Calculated properties

With PBEsol, we obtain for Cs1 F1 I1(1 1 0) surface in I4/mmm, tetragonal (12.3 Å thick) a calculated smallest direct gap of 2.155 eV.

Calculations on Ag1 P1 Se1 in Pnma, orthorhombic with r2SCAN+SOC yield a calculated band-gap energy of 0.00 eV.

With HSE06, we obtain for the neutral V_S defect (next to 3 Zn) in Ba2 Cd1 O2 S2 Zn1 in P3m1, trigonal (cell size N_atoms = 32) a calculated maximum gap around the Fermi energy of 2.223 eV and a calculated energy gap between occupied and unoccupied states of 2.223 eV.

With r2SCAN, we obtain for the Ti_Sc defect in Al3 Mo1 Sc4 in I4/mmm, tetragonal (x_Ti = 25%) a density of states within about 0.4 eV of the Fermi energy of 0.455 states/eV per atom.

With HSE06, we obtain for the neutral V_Pt defect in Ir3 Pt1 in P4/mmm, tetragonal (48-atom simulation cell, Ir-rich chemical potentials) (remark: doubtful: it includes the strain energy of another functional's geometry) a defect formation energy of 1.76 eV.

Calculations on the neutral V_Sc defect in Sc1 Si1 Zr1 in P4/nmm, tetragonal (cell size N_atoms = 24) with r2SCAN yield a density of states within about 0.4 eV of the Fermi energy of 0.739 states/eV per atom.

Calculations on the Se_P defect (next to 4 Ga) in Ga2 In1 P2 Sb1 in Imm2, orthorhombic (substituted fraction x = 1/10) with r2SCAN yield a unit cell dimension a of 4.158 Å, a b-axis lattice constant of 4.150 Å, a c lattice constant of 17.49 Å, a mean dopant–neighbour distance over the 4 closest atoms of 2.617 Å and a per-atom volume change ΔV/V_0 of 1.845 %.

With v2-sregTM, we obtain for edgarite (Nb3FeS6) (remark: doubtful: the result may owe much to the strain of another method's geometry) a density of states within about 0.4 eV of the Fermi energy of 0.269 states/eV per atom, a spin polarization around the Fermi energy of 42.91 % and a highest spin magnetic moment among all atomic sites of 1.100 μ_B. In experiments on it, the ordered moment is 3.8 μB (for Fe, 4.2 K).

With TM, we obtain for B1 P1 Se4 in I-4, tetragonal a directionally averaged hole effective mass (harmonic mean) of 0.414 m₀.

Calculations on Mo4 O3 Zr9 in P63/mmc, hexagonal with r2SCAN yield a density of states within about 0.4 eV of the Fermi energy of 0.640 states/eV per atom.

Calculations on Ge2 Ni3 Sr1(10-10) surface in P63/mmc, hexagonal (3.5 Å thick) with HISS (remark: doubtful: it includes the strain energy of another functional's geometry) yield a γ_surf of 1.68 J/m^2.

With HSE06, we obtain for Au substituting for Nb (site 1 of 2) in BiNbO4 in P-1 (1 in 4) (remark: doubtful) a calculated maximum gap around the Fermi energy of 1.988 eV. In the lab, undoped BiNbO4 (P-1) shows a band gap of 3.36 eV (powder, diffuse reflectance).

Calculations on Ti2Cr2CuTe8 in Imm2 with vdW-DF-C09 (remark: doubtful: it includes the strain energy of another functional's geometry) yield an energy relative to the composition-weighted average of Ti4CuTe8 and Cr4CuTe8 in their F-43m forms of -2.891 meV/atom.

Calculations on MgZr2In in P4/mmm with LDA yield a density of states within about 0.4 eV of the Fermi energy of 0.855 states/eV per atom.

Calculations on Al5 P2 Sb3 in I-4m2, tetragonal with PBEsol yield a directionally averaged hole effective mass (harmonic mean) of 0.225 m₀, a G_Hill of 33.87 GPa, a Young's modulus E in the Hill approximation of 86.43 GPa, a c11 of 117.4 GPa and a c12 of 28.22 GPa.

With HISS, we obtain for the neutral O_i defect in rhombohedral sodium azide (cell size N_atoms = 32) a calculated maximum gap around the Fermi energy of 3.449 eV, a calculated energy gap between occupied and unoccupied states of 3.449 eV, a total spin moment per cell of 2 μ_B and a highest spin magnetic moment among all atomic sites of 0.613 μ_B.

With HSE06, we obtain for In6SnP4As2Sb in C2 (close pair) (remark: doubtful: it includes the strain energy of another functional's geometry) an energy of the pair relative to the two isolated defects of -0.093 eV.

With r2SCAN+SOC, we obtain for the In_Mg defect (site 1 of 3) in Ag6 Mg5 Y1 in P2/m, monoclinic (x_In = 10%) a density of states within about 0.4 eV of the Fermi energy of 0.318 states/eV per atom.

Calculations on Au8 Ge1(1 1 0) surface in I4/mmm, tetragonal (12.3 Å thick) with r2SCAN+SOC (remark: doubtful: it includes the strain energy of another functional's geometry) yield a γ_surf of 1.02 J/m^2.

With HSE06, we obtain for the Ag_Pt defect (next to 8 Ni and 4 Pt) in Co2 Ni5 Pt5 in C2/m, monoclinic (substituted fraction x = 1/15) (remark: doubtful: the cells may be in different spin or electronic states, so their differences needn't come from the stated change) a substitution energy E_sub of 0.19 eV.

With PET-OMat-S (machine-learned potential), we obtain for MoBiF6 in R-3 (remark: doubtful: it relaxed to a cell whose proportions differ from the given one's by over 8%) a lowest zone-center optical phonon frequency (negative if imaginary) of 61.71 cm⁻¹.

Calculations on Na2MgIrO4 in P2/m with HSE06 yield a highest spin magnetic moment among all atomic sites of 0.587 μ_B.

Calculations on Al1 Sc2 Si2 in P4/mbm, tetragonal with mBEEF yield a density of states within about 0.4 eV of the Fermi energy of 0.349 states/eV per atom.

Calculations on Hf2V2C3N in Pmmm with PBEsol yield a density of states within about 0.4 eV of the Fermi energy of 0.516 states/eV per atom.

With r2SCAN+rVV10, we obtain for Hf1 Mo2 N4 Ti1(0 1 0) surface in C2/m, monoclinic (7.2 Å thick) a vacuum work function of 3.42 eV.

With HSE06, we obtain for Ge1 O8 Pb3 in P2, monoclinic a calculated band-gap energy of 0.63 eV.

With TASK, we obtain for the neutral Br_Cl defect in bromine(I) chloride in Cmcm, orthorhombic (cell size N_atoms = 32) a calculated maximum gap around the Fermi energy of 2.246 eV and a calculated energy gap between occupied and unoccupied states of 2.246 eV.

Calculations on the Zr_Y defect (next to 1 Bi, 2 P and 3 Te) in Bi1 P2 Te3 Y6 in P-1, triclinic (substituted fraction x = 1/18) with PBEsol yield a density of states within about 0.4 eV of the Fermi energy of 0.335 states/eV per atom.

Calculations on Cr1 Ir5 in Cmmm, orthorhombic with PBEsol yield an isotropic aggregate V_P of 5.746 km/s, a v_t (polycrystal) of 3.398 km/s and a Debye temperature Θ_D from the average sound velocity of 469.2 K.

With TM, we obtain for ilmenite-type calcium metastannate a calculated smallest direct gap of 3.591 eV.

With r2SCAN, we obtain for the neutral V_Sr defect (18-fold site) in Ga9 Sr5 in C2/m, monoclinic (42-atom simulation cell, Sr-rich chemical potentials) a defect formation energy of 1.27 eV.

Calculations on In2 Nb5(1 0 0) surface in C2/m, monoclinic (5.0 Å thick) with PBEsol yield a γ_surf of 2.07 J/m^2.